Simulation summary

Crystal; Symmetry; System; Method; Remark; Result; lab value
CuPt-ordered In0.5Ga0.5As; R3m, no. 160; -; HSEsol; -; theoretical smallest direct gap 0.416 eV; In0.5Ga0.5As (alloy, F-43m): band gap 0.72 eV (polycrystal, 300 K, direct, n = 5e16 to 2.5e18 cm-3, photoconductivity)
BaO6SrZr2; Amm2, no. 38; +4.5% biaxial strain in the (001) plane; PBE; -; theoretical band gap 2.75 eV; -
CoFe; Cmmm, no. 65; +0.75% uniaxial strain along [001]; LDA; -; "density of states within about 0.2 eV of the Fermi level 0.963 states/eV per atom; mean Fermi velocity 3.402 10⁵ m/s; spin polarisation near the Fermi level -64.18 %; largest spin moment on one atom 2.545 μB; energy relative to the unstrained cell 0.509 meV/atom; uniaxial stress, positive in tension 2.093 GPa"; unstrained Fe0.5Co0.5 (alloy): ordered moment 2.9 μB (for Fe, neutron diffraction)
Mo2Se3Te5W2; Pm, no. 6; +0.75% biaxial strain in the (001) plane; PBE+D3(BJ); -; volume 23.2 Å³ per atom; -
Ca2H6Os; Fm-3m, no. 225; +2% biaxial strain in the (110) plane, other dimensions held; PBE; without LO-TO splitting; highest zone-center phonon frequency 1910 cm⁻¹; -
CoNiSi4; R-3m; -1.6% biaxial strain in the (0001) plane; PET-MAD-S 1.6 (machine-learned potential); -; volume 12.4 Å³ per atom; -
vacancy-ordered double perovskite Cl6Cs2Mo; Fm-3m, no. 225; -; PBE; -; bulk modulus 9 GPa; -
ε-Fe3N; -; -; PBEsol; -; "mean distance to the nearest neighbour 1.877 Å; lattice constant a 4.577 Å; lattice constant c 4.263 Å; mean distance from the Fe site to its 2 nearest neighbours 1.877 Å"; a = 4.698, c = 4.379 Å